Calculated properties

| formula | space group | method | atomic volume [A^3/atom] | measured |
|---|---|---|---|---|
| orthorhombic BiMn3Sb2 | Cmcm, orthorhombic | r²SCAN | 22.6 | - |
| hexagonal AuBaBi | P63/mmc, hexagonal | r²SCAN | 33.0 | volume = 31.84 Å³/atom (diffraction) |
| cubic BeCoP | F-43m, cubic | r²SCAN | 11.1 | - |
| MnHfTaO6 | Fdd2 | GGA-PBE | 13.2 | - |
| KB3C | Pnma | r²SCAN | 9.7 | - |
| triclinic CoO6V3 | P1, triclinic | r2SCAN+U | 10.1 | - |
| monoclinic palladous bromide | C2/m, monoclinic | optB86b-vdW | 27.0 | PdBr2 (C2/c): volume = 27.39 Å³/atom (diffraction) |
| LaIr2Si2 | I4/mmm | GGA-PBE | 17.8 | volume = 17.18 Å³/atom (diffraction) |